DFT results

MgCuP (P4/nmm), (001)-oriented surface, 18.3-Å-thick slab by sX-LDA -> ionization energy 3.52 eV
AcHgO6I (P312), neutral H interstitial, 27-atom cell by DFT-r2SCAN -> largest shift of a host atom 0.702 Å
Ti$_{6}$AuAs$_{2}$ (P$\bar{6}$2m) by DFT-r2SCAN -> lattice constant a 7.028 Å, lattice constant c 3.483 Å, density 7.068 g/cm³, mean distance to the nearest neighbour 2.632 Å, shortest distance between two atoms 2.565 Å
LaRu$_{2}$AlO$_{6}$ (Pmn2$_{1}$), Hf replacing La, 1 of 4 replaced by PET-OMat-S (machine-learned potential) -> substitution energy -0.43 eV
scheelite-type BaMoO4 (I41/a) by DFT-HSE06 -> volume 16.8 Å³/atom; vs lab value: volume 16.67 Å³/atom (298 K, diffraction)
Ca2CdPAs (Cmc21) by DFT-r2SCAN -> formation energy -1.10 eV/atom
ordered ZrIn$_{0.5}$Al$_{0.5}$ (P4/mmm), (110)-oriented surface, 6.5-Å-thick slab by DFT-PBEsol -> calculated band gap 0.00 eV
Pb$_{4}$SnSeTe$_{4}$ (R$\bar{3}$m), (11$\bar{2}$0)-oriented surface, 6.7-Å-thick slab by DFT-r2SCAN -> surface energy 0.48 J/m2
CaNiO$_{3}$ (R$\bar{3}$c) by DFT-r2SCAN -> lattice constant a 5.300 Å, lattice constant c 12.38 Å
Y8GeAs4S3 (R-3m), Sn substituting for As (site 2 of 2), 1 in 8 by DFT-PBEsol -> density of states within about 0.4 eV of the Fermi level 0.248 states/eV per atom
WFe5Al4 (P4/mmm), (110) surface, 8.1 Å film by HSE12s (remark: doubtful: it includes the strain energy of another functional's geometry) -> surface energy 1.61 J/m2
SrZrSbAsO8 (Cm) by SevenNet-l3i5+D3(BJ) (machine-learned potential) (remark: doubtful: the cell and its end members may not have kept one structure) -> energy of mixing from SrZrAs2O8 and SrZrSb2O8 in the C2/m structure 62.34 meV/atom
TiSe$_{2}$ (C2/m) by HSEsol -> density of states within about 0.4 eV of the Fermi level 0.150 states/eV per atom
AuCu$_{2}$SiS$_{4}$ (I$\bar{4}$2m), (100)-oriented surface, 8.0-Å-thick slab by DFT-r2SCAN -> density of states within about 0.2 eV of the Fermi level 0.591 states/eV per atom
TiSbTe (Immm) by DFT-r2SCAN -> volume 23.3 Å³/atom
Ga$_{3}$Al$_{4}$BN$_{8}$ (Cm), neutral Al-site vacancy (site 2 of 3), 32-site supercell by DFT (LDA) -> net spin moment of the cell 1.001 μB, largest spin moment on one atom 0.280 μB
Al2O3 (Pbcn), Br substituting for O (site 1 of 2), 1 in 24 by DFT (LDA) -> calculated widest gap near the Fermi level 3.275 eV, calculated gap between filled and empty levels 0.000 eV; vs lab value: undoped Al2O3 (α, R-3c): band gap 8.8 eV (direct)
Sr$_{4}$BiP$_{2}$ (I$\bar{4}$2d) by DFT-r2SCAN -> density of states within about 0.4 eV of the Fermi level 0.743 states/eV per atom
Ag2Ga2S3Te (C2), Pb substituting for Ga, 1 in 8 by DFT-r2SCAN -> net spin moment of the cell 1 μB, largest spin moment on one atom 0.155 μB
CoAsS (Pmn21), (010) surface, 13.6 Å film by DFT-PBEsol -> surface energy 1.92 J/m2
Rh$_{4}$NiIn$_{5}$ (P4/mmm) by MACE-MPA-0 (machine-learned potential) -> formation energy -0.37 eV/atom
In$_{2}$Ga$_{2}$BAs$_{5}$ (I$\bar{4}$m2), C replacing B, 1 of 5 replaced by DFT-r2SCAN -> lattice constant a 3.980 Å, lattice constant c 29.01 Å, mean distance from the doped site to its 4 nearest neighbours 2.253 Å, change in volume per atom 0.273 %
La$_{2}$Pd$_{2}$SiAs (P$\bar{6}$m2), (11$\bar{2}$0)-oriented surface, 4.3-Å-thick slab by DFT-r2SCAN -> mean distance to the nearest neighbour 2.609 Å, distance between the film's outermost nuclei 2.442 Å, shortest distance between two atoms 2.347 Å
Pt$_{2}$PdAl (Fmmm), Sn replacing Al, 1 of 8 replaced by DFT-r2SCAN -> substitution energy 1.29 eV
NaMg$_{2}$AlS$_{4}$ (I$\bar{4}$2m), (100)-oriented surface, 12.0-Å-thick slab by r2SCAN+rVV10 -> calculated band gap 2.75 eV
AsP, nanosheet by DFT (LDA) -> electron affinity 4.32 eV
PuCl$_{3}$ (P6$_{3}$/m), neutral Pu-site vacancy, 24-site supercell by LDA+U -> net spin moment of the cell 22.01 μB, largest spin moment on one atom 4.507 μB
Al$_{2}$BP$_{3}$, slab cut parallel to the (100) plane, roughly 7 angstroms thick, using the ordered phase's crystallographic axes, outermost phosphorus atoms replaced by nitrogen by DFT (LDA) -> electron affinity 4.21 eV
Sr$_{2}$MgIn$_{2}$ (P4/mbm), (100)-oriented surface, 7.9-Å-thick slab by r2SCAN+D3(BJ) -> surface energy 0.74 J/m2
VZrCN (R-3m) by DFT-PBEsol -> bulk modulus 280 GPa
A-site-ordered perovskite CaCu$_{3}$Mn$_{4}$O$_{12}$, neutral O-site vacancy, relative to the pure elements, supercell of 40 atoms by DFT-r2SCAN (remark: doubtful: the cells may be in different spin or electronic states, so their differences needn't come from the stated change) -> formation energy 2.83 eV
Ir$_{2}$NiO$_{6}$ (P4$_{2}$/mnm), (100)-oriented surface, 6.6-Å-thick slab by DFT-HSE06 (remark: doubtful) -> largest spin moment on one atom 1.654 μB